When monoclinic Cs2AlGaS4 in #5 (-1.2% biaxial strain in the (001) plane) is calculated with MS2, the hole effective mass (harmonic mean over directions) is 2.125 m_e, the E_strain is 1.430 meV atom⁻¹ and the mean in-plane stress σ∥ (positive = tensile) is -0.376 GPa.

When trigonal CaSnMoO6 in #149 is calculated with MACE-MPA-0 (machine-learned potential), the G_VRH is 42.97 GPa, the modulus of elasticity (Hill average) is 112.0 GPa, the second-order elastic constant C11 is 218.6 GPa, the second-order elastic constant C12 is 111.1 GPa, the second-order elastic constant C13 is 53.70 GPa and the second-order elastic constant C33 is 91.89 GPa.

When NaAlSi2O6 jadeite (+1.5% biaxial strain in the (001) plane) is calculated with PET-OMat-S+D3(BJ) (machine-learned potential), the volume per atom is 10.4 Å^3/atom. As measured, unstrained NaAlSi2O6 (C2/c) has a volume of 10.02 Å³/atom (55 K, diffraction).

We ran PBE+D3(BJ) on monoclinic LiBeN in #14 (remark: doubtful: it includes the strain energy of another functional's geometry) and found that its formation energy from the elements is -0.91 eV/atom.

We ran PBE+U on monoclinic LiCr2Te2O10 in #12 and found that its volume per atom is 14.6 Å^3/atom.

When hexagonal WReS4 in #187 (at 2 GPa) is calculated with rev-vdW-DF2, the volume per atom is 17.1 Å^3/atom.

We ran SevenNet-l3i5 (machine-learned potential) on orthorhombic CuZnTe2 in #26 and found that its volume per atom is 27.4 Å^3/atom.

When orthorhombic MgCoF4 in #65 is calculated with DFT-PBEsol, the calculated band gap Eg is 0.25 eV.

We ran DFT (r2SCAN) on NiCrO4 in Cmcm (-1% uniaxial strain along [100]) and found that its unit-cell edge length a is 5.415 Å, its b-axis length is 8.189 Å, its c-axis length is 6.136 Å, its ρ is 4.264 g/cm³, its average nearest-neighbor distance ⟨dNN⟩ is 1.713 Å and its shortest bond length from Ni to its first coordination sphere is 1.976 Å. As measured, NiCrO4 (Cmcm) has a = 5.482, b = 8.237, c = 6.147 Å (diffraction, on the paper's own axes).

When monoclinic Li2CO3 (+2.4% biaxial strain in the (001) plane, other dimensions held) is calculated with DFT-PBEsol, the frequency of the lowest Γ-point optical mode (negative values denote imaginary frequencies) is 104.9 cm-1, the average electronic part of the relative permittivity is 2.422 and the zero-frequency electronic refractive index (directional average) is 1.556. In experiments on unstrained Li2CO3 (monoclinic, C2/c), the refractive index is 1.43 (at 589 nm, lower of two listed values).

We ran GLLB-SC on trigonal Cs2PtC2 in #164 (-1.5% biaxial strain in the (10-10) plane) and found that its average electron effective mass is 0.37 m_e.

We ran GW (G0W0 from PBEsol) on RbCl in Pm-3m (+2.4% biaxial strain in the (110) plane) and found that its calculated Eg^dir is 7.595 eV. When unstrained RbCl (NaCl structure, Fm-3m) is measured, the band gap is 8.5 eV.

We ran MACE-MPA-0 (machine-learned potential) on orthorhombic NaLaSn2O6 in #44 (at 12 GPa) and found that its volume per atom is 12.3 Å^3/atom.

We ran DFT (r2SCAN) on rhombohedral Mo2CSi in #166 and found that its density of states N(E) averaged over approximately EF ± 0.2 eV is 0.695 states/eV per atom and its average band velocity magnitude at EF is 4.197 10⁵ m/s.

When rhombohedral ZrSiGeC in #160 is calculated with PET-OMAD-S (machine-learned potential), the formation energy from the elements is -0.01 eV/atom.

We ran DFT (r2SCAN) on RbMg2AsSe in I-4m2 and found that its formation energy from the elements is -0.91 eV/atom.

We ran DFT-PBE on hexagonal TaNb6N7 in #187 (-2.4% biaxial strain in the (0001) plane) and found that its volume per atom is 10.5 Å^3/atom.

When tetragonal BaZnAsF in #129 (-1.6% uniaxial strain along [100]) is calculated with DFT-PBEsol, the volume per atom is 20.5 Å^3/atom.

When rhombohedral BaTiNi2Sb2 in #160 is calculated with DFT-PBEsol, the density of states N(E) averaged over approximately EF ± 0.2 eV is 0.432 states/eV per atom.

When cubic Ag2O is calculated with DFT (r2SCAN) (remark: without LO-TO splitting), the highest phonon wavenumber at q = 0 (without LO–TO splitting) is 549 cm-1. As measured, it has a highest zone-centre phonon of 540 cm⁻¹ (powder, 300 K, far-infrared absorption).

We ran DFT-PBEsol on CuMnO2 in P-1 (+3% uniaxial strain along [001]) and found that its magnetization M is 0.00 μB/atom.

When CoPt2RuSi4 in Pm (at 4.5 GPa) is calculated with DFT (r2SCAN), the density of states N(E) averaged over approximately EF ± 0.2 eV is 0.181 states/eV per atom, the spin polarisation of the electronic states near the Fermi level is 22.98 % and the maximum site-projected spin moment is 0.245 Bohr magnetons.

We ran r2SCAN+rVV10 on 3R-MoSSe in #160 and found that its calculated band gap Eg is 0.77 eV. Experimentally, MoSSe (P3m1) has an optical gap of 1.68 eV (film, 1 layer, photoluminescence).

When tetragonal SnSi5Ge6 in #115 is calculated with DFT-PBE, the calculated Eg^dir is 0.393 eV.